DFT results

| compound | symmetry | theory | result | expt. |
|---|---|---|---|---|
| CsRb2KS4 | Pmm2 | r²SCAN+rVV10 | formation energy -1.09 eV per atom | - |
| CoCl2 | Pa-3 | HSE06 hybrid DFT | computed band gap 3.73 eV | CoCl2 (R-3m): optical gap 3.35 eV (single crystal, charge-transfer absorption edge) |
| ZrTi2Sn | P42/mmc | r2SCAN meta-GGA | shear modulus 51 GPa; Young's modulus 131 GPa | - |
| Li6BeSiH4 | I4/mmm | r2SCAN meta-GGA | shear modulus 39 GPa; Young's modulus 86 GPa | - |
| La3FeN5 | I4/mcm | r2SCAN meta-GGA | net magnetic moment 0.00 μB per atom | - |
| NaGd3F10 | R3m | DFT (PBE) | net magnetic moment 1.50 μB per atom | - |
| Rb3AgSnO5 | P-1 | r²SCAN+rVV10 | volume 19.8 Å³ per atom | - |
| PbMg6O8 | Cmmm | r2SCAN meta-GGA | volume 10.7 Å³ per atom | - |
| BaCa2I3Br3 | P2/m | DFT (PBE) | volume 58.4 Å³ per atom | - |
| RbKSiF6 | P4/nmm | DD-r²SCANH with spin-orbit coupling | excess of the least direct gap over the band gap by DD-r2SCANH 0.00 eV | - |
| CaZn | Pm-3m | r2SCAN meta-GGA | volume 24.4 Å³ per atom | - |
| Ca2Pd9B5 | P3m1 | r2SCAN meta-GGA | volume 15.0 Å³ per atom | - |
| CaF2 | Fm-3m | HSE06 hybrid DFT | computed least direct gap 9.72 eV | smallest direct gap 12.1 eV (far-UV reflectance) |
| ZrRh6Si4 | P-6m2 | r2SCAN meta-GGA | bulk modulus 236 GPa | - |
| chalcopyrite AgGaSe2 | - | HSE06 hybrid DFT | formation energy -0.58 eV per atom | formation enthalpy -239.4 kJ/mol, or -0.6203 eV/atom (298 K, EMF) |
| CoAsO4 | P3121 | r²SCAN+U | density 3.81 g/cm³; energy above competing phases 102 meV/atom | - |